Simulation summary

At the r2SCAN+rVV10 level, AgInSnSe4 [I-4] shows a V/N of 28.4 A^3/atom. According to r2SCAN, ScTe3 [P2_1/m] has a V/N of 31.2 A^3/atom. According to r2SCAN, Sn7Ir3O20 [Cmmm] has a V/N of 11.7 A^3/atom. According to r2SCAN+rVV10, Ag7TlSe [P4/nmm] has a V/N of 19.5 A^3/atom. According to r2SCAN, CeTa3S6 [P-62m] has a V/N of 20.7 A^3/atom. According to optB86b-vdW, PdPb3Bi2 [P4/nmm] has a V/N of 27.6 A^3/atom. According to r2SCAN, Na3Y2ScS6 [C2/m] has a V/N of 21.8 A^3/atom. At the r2SCAN level, HfSF [P2_13] shows a V/N of 16.4 A^3/atom. At the HSE06 level, K2TaSbO6 [P4/mmm] shows a V/N of 12.5 A^3/atom. At the r2SCAN level, Be2GaF7 [R-3] shows a V/N of 12.9 A^3/atom. At the r2SCAN level, Fe4GeSe6 [P-4m2] shows a V/N of 23.6 A^3/atom. At the vdW-DF3-opt2 level, Li3Nd2Te12Se2 [P-4m2] shows a V/N of 28.9 A^3/atom. At the rev-vdW-DF2 level, Tl4OsO5 [I4] shows a V/N of 19.7 A^3/atom. At the rev-vdW-DF2 level, CaZnOSe [R3m] shows a V/N of 18.8 A^3/atom. At the r2SCAN+rVV10 level, PbBi3Te2 [P-3m1] shows a V/N of 33.5 A^3/atom. According to r2SCAN, Cs2KSc(BO3)2 [P2_1] has a V/N of 18.3 A^3/atom. According to r2SCAN+rVV10, BaPo [P6_3/mmc] has a V/N of 46.0 A^3/atom. At the r2SCAN+rVV10 level, LiGaTe2 [P-4m2] shows a V/N of 29.1 A^3/atom. At the r2SCAN+rVV10 level, Ca2PbO4 [Pbam] shows a V/N of 13.7 A^3/atom. When it is measured, the volume is 13.73 Å³/atom (diffraction). According to r2SCAN, CaAl2Ge2 [Pnma] has a V/N of 21.8 A^3/atom. In the lab, CaAl2Ge2 (P-3m1) shows a volume of 21.68 Å³/atom (293 K, diffraction). At the r2SCAN+rVV10 level, Hf2BTe MAX phase shows a V/N of 18.5 A^3/atom. At the r2SCAN level, Tb2Rh5P2 [P4/mmm] shows a V/N of 16.1 A^3/atom. According to r2SCAN+rVV10, TlNbI3Br3 [R3] has a V/N of 37.3 A^3/atom. At the r2SCAN level, Ga2BiSb2 [P3m1] (spin polarisation off) shows a V/N of 30.4 A^3/atom.